First-principles data

Formula & Symmetry & Case & lab value & Method & V/N [Å³/atom] \\
\hline
TaNi$_3$Cu$_3$Ga & Pmmm & - & - & PBEsol & 12.0 \\
TiTaNb$_2$N$_4$ & P4/mmm & external pressure of 6 GPa & - & PBEsol & 10.0 \\
Pb$_3$Ge$_5$ & Pmm2 & - & - & PBEsol & 29.1 \\
Mn$_5$Al$_2$B$_2$C & R-3m & - & - & PBE & 10.8 \\
boron nitride & Fmm2 & - & BN (F-43m): volume = 5.91 Å³/atom (diffraction) & LDA & 8.7 \\
rock-salt lead monotelluride & - & - & volume = 33.61 Å³/atom (298 K, diffraction) & PBEsol & 33.3 \\
BaPbCl$_6$ & R-3m & - & - & PBEsol & 28.1 \\
Ni$_2$Ag$_2$CdGe & P-6m2 & - & - & PBE & 15.5 \\